Calculated properties

| Compound | Space group | Functional | Remark | Result | lab value |
|---|---|---|---|---|---|
| Bi3Sn4Pd2 | No. 166 | r2SCAN meta-GGA | - | shear modulus G 16 GPa; Young's modulus E 43 GPa | - |
| VIn4F7 | No. 8 | r2SCAN+U | the magnetic order is undecided | maximum on-site magnetic moment 1.49 μ_B; magnetic polarization J 0.10 T; magnetic energy difference ΔE = E_other − EFM (lowest-energy other order) 0.0 meV per magnetic atom | - |
| CsH2PO4 | No. 4 | r2SCAN meta-GGA | - | formation energy per atom -1.96 eV/atom | CsH2PO4 (P21/m): formation enthalpy -374 kcal/mol (298 K) |
| Mg3BN3 | P63/m | a learned potential, quasi-harmonic to first order, on a structure that the potential relaxed and DFT didn't | - | MLIP-predicted CLTE at T = 300 K, averaged over the three axes 4.9 ×10⁻⁶ K⁻¹; mean linear thermal expansion coefficient from 300 to 1000 K predicted by a machine-learning potential 7.1 ×10⁻⁶ K⁻¹; average Grüneisen parameter at 300 K from a machine-learning potential 0.69; thermal pressure coefficient at 300 K from a machine-learning potential 1.41 MPa/K; axial thermal expansivity along a at T = 300 K using a machine-learned force field 4.2 ×10⁻⁶ K⁻¹; MLIP-predicted axial thermal expansion coefficient αb at 300 K 4.2 ×10⁻⁶ K⁻¹ | - |
| Rh4YLiB4 | No. 22 | r2SCAN meta-GGA | - | average volume per atom 13.8 Å³/atom | - |
| Ni3Se4 | No. 227 | r2SCAN meta-GGA | - | density ρ 6.64 g/cm3; energy relative to the most stable decomposition products -28 meV/atom; E_coh per atom 3.81 eV/atom; DOS(EF) 0.51 per eV per atom | density 6.65 g/cm³ (trüstedtite) |
| IrMn2 | No. 139 | r2SCAN meta-GGA | - | maximum on-site magnetic moment 3.71 μ_B; magnetic polarization J 0.00 T; magnitude of the spin polarization at the Fermi level 0.0 %; magnetic energy difference ΔE = E_other − EFM (lowest-energy other order) -347.9 meV per magnetic atom | - |
| Y2C2Te | No. 12 | r2SCAN meta-GGA | - | average volume per atom 19.9 Å³/atom | - |
| C15b Be5Au | - | DFT (PBE) | - | average volume per atom 9.5 Å³/atom | volume 9.44 Å³/atom (diffraction) |
| Y2Ca5Ge2Si8 | No. 38 | r2SCAN meta-GGA | - | density ρ 3.40 g/cm3; energy relative to the most stable decomposition products 42 meV/atom; E_coh per atom 4.33 eV/atom; DOS(EF) 0.38 per eV per atom | - |
| Na2S2O7 | No. 5 | G0W0 with spin-orbit coupling | - | calculated band gap 9.40 eV | - |
| ScBaLiP2 | No. 119 | HSEsol | - | calculated lowest direct bandgap 1.58 eV; density ρ 3.65 g/cm3; energy relative to the most stable decomposition products 60 meV/atom | - |
| Fe5O8 | No. 12 | r2SCAN meta-GGA | - | average volume per atom 11.2 Å³/atom | - |
| PdPrKO3 | No. 12 | r2SCAN meta-GGA | - | formation energy per atom -2.14 eV/atom | - |
| orthorhombic Sb2Se3 | Pnma | r2SCAN+D4 | - | net spin moment 0.00 Bohr magnetons per atom | - |
| CuS6 | C2 | DFT (PBE) | - | net spin moment 0.00 Bohr magnetons per atom | - |
| NbIBr3 | No. 2 | r2SCAN+D4 | - | formation energy per atom -0.93 eV/atom | - |
| PtGeTe | No. 29 | HSE06 hybrid DFT | - | calculated lowest direct bandgap 0.81 eV | - |
| MnF4 | No. 64 | r2SCAN+rVV10 | - | net spin moment 0.00 Bohr magnetons per atom | - |
| OsK2Cs2O4 | No. 12 | r2SCAN meta-GGA | - | formation energy per atom -1.42 eV/atom | - |
| BaTaO2N | Pmma | DFT (PBE) | - | formation energy per atom -2.36 eV/atom | - |
| Ag3KO2 | No. 72 | HSE06 hybrid DFT | - | calculated lowest direct bandgap 1.75 eV | - |
| Re2Lu | No. 227 | r2SCAN meta-GGA | - | average volume per atom 17.9 Å³/atom | - |
| MoFeSm2O6 | No. 14 | r2SCAN+U | - | density ρ 7.43 g/cm3; energy relative to the most stable decomposition products 4 meV/atom | - |